DFT results

Task: estimate the PBE result for hexagonal alpha-Al2S3 (remark: without LO-TO splitting).
Answer: top optical phonon 483 cm⁻¹

Task: estimate the BLYP result for a sheet of Sc2Se2Te (+0.75% biaxial strain in its plane) (remark: doubtful).
Answer: ionization potential 5.3 eV

Task: estimate the HSEsol result for zinc-blende AlP (F-43m) (-4.5% uniaxial strain along [110], other dimensions held).
Answer: computed smallest direct gap 4.061 eV
Experiment gives unstrained AlP (zincblende, F-43m) a smallest direct gap of 3.62 eV (298 K).

Task: estimate the LAK result for a sheet of ILiO4.
Answer: electron affinity 5.6 eV

Task: estimate the HSE06@PBE result for Ca2CdSnCl8 (P4mm).
Answer: computed band gap 3.0 eV

Q: What does PBE give for the cadmium zinc sulfide CdZnS2 (P-4m2, tetragonal) (+1% biaxial strain in the (110) plane, other dimensions held)?
A: The energy relative to the unstrained cell is 1.422 meV/atom and the mean in-plane stress, positive in tension is 1.265 GPa.

Task: estimate the MACE-MPA-0 (machine-learned potential) result for Ba2TiRuO6 (Amm2) (remark: without LO-TO splitting).
Answer: top optical phonon 576 cm⁻¹

Q: What does MS2 give for a sheet of GeS2Se2Sn (+2% uniaxial strain along a shortest lattice vector, other dimensions held)?
A: The electron affinity is 5.6 eV.

Task: estimate the vdW-DF-cx result for the lithium yttrium silver phosphide LiYAgP2 (Pmmm, orthorhombic) (-2% uniaxial strain along [010]).
Answer: density of states within about 0.2 eV of the Fermi level 0.458 states/eV per atom, energy relative to the unstrained cell 2.019 meV/atom and uniaxial stress, positive in tension -1.944 GPa

Q: What does PBEsol give for a sheet of BiGeSbTe4 (remark: doubtful)?
A: The ionization potential is 4.7 eV.

Task: estimate the HSE06@PBE result for the aluminum gallium nitride AlGa2N3 (I-4m2, tetragonal).
Answer: computed band gap 3.8 eV
As measured, AlGa2N3 (alloy, P63mc) has a band gap of 4.09 eV (film, photoluminescence peak).

Task: estimate the HSEsol result for a sheet of S4SbScSn.
Answer: computed band gap 1.3 eV

Q: What does PET-OMAD-S (machine-learned potential) give for a sheet of Bi3SbTe6?
A: The energy of formation is -0.2 eV per atom.

Task: estimate the PBEsol result for AsBaCdF (P4/nmm, tetragonal) (+3% uniaxial strain along [001], other dimensions held) (remark: doubtful).
Answer: static permittivity 21

Task: estimate the vdW-DF result for AgIO4 (I-42m, tetragonal) (-1% biaxial strain in the (001) plane).
Answer: volume 18 Å³ per atom
As measured, unstrained AgIO4 (I41/a) has a volume of 14.51 Å³/atom (diffraction).

Task: estimate the PET-MAD-S 1.6 (machine-learned potential) result for Th2Sn intermetallic (I4/mcm, tetragonal) (on the lattice of Th2Ge).
Answer: lowest optical phonon at the zone centre (negative if imaginary) 49.55 cm⁻¹